First-principles data

At the PET-MAD-S 1.6 (machine-learned potential) level, CaCuAs (space group P-62m, #189) shows a Debye temperature from elastic wave velocities of 344.4 K. According to LDA (VWN), Nb3TaTi4 (space group P4/mmm) has a calculated energy gap of 0.00 eV. According to HSE06, ilmenite-type zinc metagermanate (space group R-3, #148) (-1.5% biaxial strain in the (11-20) plane) has a calculated energy gap of 4.47 eV. According to WC, TiNb2Mo (space group Immm, #71) has a D(E) averaged from about 0.2 eV below to about 0.2 eV above EF of 1.230 states/eV per atom and a mean Fermi speed of 3.732 10⁵ m/s. According to MS0, Zr4N5 (space group I4/m, #87) has a D(E) averaged from about 0.2 eV below to about 0.2 eV above EF of 0.189 states/eV per atom. At the HSE06 level, Sr2Ge3S8 (space group C2/m) shows an average first-shell bond length around the S site of 2.412 Å. According to AM05, ZrTaGeSn (space group P3m1, #156) has a D(E) averaged from about 0.4 eV below to about 0.4 eV above EF of 0.533 states/eV per atom. At the PBEsol level, Y2S3 (space group Ia-3) shows a volume of 24.8 Å³ per atom. In experiments on Y2S3 (P21/m), the volume is 23.57 Å³/atom (293 K, diffraction).